Computed values

## InGaN2 (P-4m2)
SevenNet-l3i5 (machine-learned potential) results
volume per atom: 13.8 A^3/atom

## tetragonal Cu2CdGeSe4 (copper cadmium germanium selenide) (I-42m)
GGA-PBE results
volume per atom: 23.9 A^3/atom

## ThCo2H2 (P6/mmm)
r²SCAN+rVV10 results
volume per atom: 11.0 A^3/atom

## orthorhombic HfZrSr2O6 (Amm2), at a pressure of 2 GPa
RPBE results
volume per atom: 14.5 A^3/atom

## hexagonal AlTi6SiC4 (P-6m2)
optB88-vdW results
volume per atom: 12.4 A^3/atom

## cubic CsRb3Cl3I (Pm-3m), -1% strain applied along the [110] axis
LDA results
volume per atom: 37.4 A^3/atom

## rhombohedral V2Ti3C2N3 (R3m)
PET-OMat-S (machine-learned potential) results
volume per atom: 9.4 A^3/atom

## chalcopyrite magnesium silicon phosphide
PET-OMAD-S (machine-learned potential) results
volume per atom: 20.7 A^3/atom
experiment: volume = 20.65 Å³/atom (diffraction)

## orthorhombic NiCo2TiSi2 (Pmc21), -1.5% strain applied along the [100] axis
PET-OMat-S (machine-learned potential) results
volume per atom: 12.0 A^3/atom

## orthorhombic ordered Zr0.5Ti0.5H (Pmmm)
GGA-PBE results
volume per atom: 11.6 A^3/atom

## monoclinic ZrSiO4 (zirconium silicate) (P21/c)
r²SCAN results
volume per atom: 10.0 A^3/atom
experiment: ZrSiO4 (I41/amd): volume = 10.91 Å³/atom (diffraction)

## monoclinic Bi2Mg4BrCl (P2/m)
GGA-PBE results
remark: doubtful: the cells may differ in a second way, such as a distortion that only some of them made, so their differences needn't come from the stated change
volume per atom: 34.0 A^3/atom